Computed values

With PBE, we obtain for zircon-type ZrSiO4 a magnetic moment of 0.0 μB/atom. With r2SCAN, we obtain for brannerite-type magnesium metavanadate a volume of 11 Å³/atom. As measured, MgV2O6 (C2/m) has a volume of 11.28 Å³/atom (diffraction). With PBE, we obtain for Sr2CoO2Cl2 in I4/mmm, #139 a formation energy of -2.1 eV/atom. With r2SCAN, we obtain for GdIr2Pt3 in P6/mmm a bulk modulus of 223 GPa. With PBEsol+DMFT at 600 K with a fixed double counting, paramagnetic, we obtain for MnPt2Zn in P4/mmm, #123 (double counting: fixed, kelvin: 600) a paramagnet's gap by DMFT of 0.0 eV, a paramagnet's largest lasting local moment along one axis by DMFT of 3.9 μB and a largest instantaneous local moment along one axis by DMFT of 4.04 μB. Calculations on Mn2NiAuSn2 in P-4m2 with r2SCAN yield a volume of 19 Å³/atom. With r²SCAN+rVV10, we obtain for RbAg2VS4 in P2, #3 a volume of 27 Å³/atom. Calculations on Li2BaO2 in P-3m1, #164 with r2SCAN yield a formation energy of -2.2 eV/atom. With r2SCAN, we obtain for Li3PtH6 in P-3m1, #164 a volume of 10 Å³/atom. With HSE06+D3, we obtain for (C12H8Cl)Cl in P-1 a formation energy of 0.0 eV/atom. With r2SCAN, we obtain for La3Rh3As4 in I-43d, #220 a magnetic moment of 0.0 μB/atom. With r2SCAN, we obtain for KCu(CN)2 in R-3m, #166 a density of 2.31 g/cm³, an energy above competing phases of 198 meV/atom and a cohesive energy of 4.98 eV/atom. When KCu(CN)2 (P21/c) is measured, the density is 2.38 g/cm³. Calculations on FeCo2Be in P4/mmm with r2SCAN yield a shear modulus of 120 GPa and a Young's modulus of 301 GPa. Calculations on Sc2CrFeSi2 in P2_1/m, #11 (double counting: fixed, kelvin: 600) with PBEsol+DMFT at 600 K with a fixed double counting yield a magnetic ions' share of the states at the poorer edge of the gap by DMFT, taken as 0 if there is no gap or a wide band sets it of 0.0 %. With PBE, we obtain for Gd4ZnAl in I422, #97 a magnetic moment of 5.5 μB/atom. Calculations on RbCu2F5 in Pmc2_1, #26 with r2SCAN yield a volume of 17 Å³/atom. With r²SCAN+U, we obtain for KCoCl3 in Pnma, #62 a density of 2.95 g/cm³ and an energy above competing phases of 25 meV/atom. Calculations on KYGeS4 in P21 with HSEsol yield a magnetic moment of 0.0 μB/atom. Calculations on Zn4SeS3 in P-43m with HSE06 yield a computed band gap of 3.0 eV. Calculations on normal spinel magnesium indate with PBEsol yield a volume of 13 Å³/atom. Calculations on SrMg2As2 in I4/mmm, #139 with r2SCAN yield a formation energy of -1.0 eV/atom. With PBE, we obtain for SrF in P4/mmm a largest atomic moment of 0.18 μB, a magnetisation of 0.00 T, a size of the spin polarisation at Fermi level of 0.0 % and a lead of parallel spins over the best other order of 0.0 meV per magnetic atom. With r2SCAN, we obtain for Ra3FeO5 in I4/mcm, #140 a mass that the first step gives off as O2 of 1.0 %. With r2SCAN, we obtain for Np2In5Sn in P4/mmm a density of 9.62 g/cm³, an energy above competing phases of 36 meV/atom, a cohesive energy of 3.38 eV/atom and a states at Fermi level of 0.47 per eV per atom.